How well do first-principles methods describe keatite (SiO2)?

### Lattice constant c
| source | value | notes |
|---|---|---|
| HSE06 | 9.093 Å | calculated |
| r²SCAN | 8.855 Å | calculated |
| PBEsol | 9.094 Å | calculated |
| measured | 8.61 Å | keatite |
| measured | 8.604 Å | keatite, tetragonal |
| measured | 8.6 Å | keatite |
| measured | 8.584 Å | 293 K, diffraction |

### Lattice constant a
| source | value | notes |
|---|---|---|
| PBEsol | 7.534 Å | calculated |
| HSE06 | 7.497 Å | calculated |
| r²SCAN | 7.517 Å | calculated |
| measured | 7.456 Å | keatite, tetragonal |

### Volume
| source | value | notes |
|---|---|---|
| PBE0 | 14.18 Å³/atom | calculated |
| MACE-MPA-0 (machine-learned potential) | 14.5 Å³/atom | calculated |
| Vashishta (force field) | 13.64 Å³/atom | calculated |
| PBEsol | 14.34 Å³/atom | calculated |
| Tersoff (force field) | 14.7 Å³/atom | calculated |
| SevenNet-l3i5 (machine-learned potential) | 14.55 Å³/atom | calculated |
| r²SCAN | 13.6 Å³/atom | calculated |
| CHGNet 0.3.0 (machine-learned potential) | 14.7 Å³/atom | calculated |
| r²SCAN+rVV10 | 13.09 Å³/atom | calculated |
| PET-OMat-S (machine-learned potential) | 14.53 Å³/atom | calculated |
| non-SCC DFTB (tight binding) | 13.41 Å³/atom | calculated |
| measured | 13.22 Å³/atom | 293 K, diffraction |
| measured | 13.34 Å³/atom | diffraction |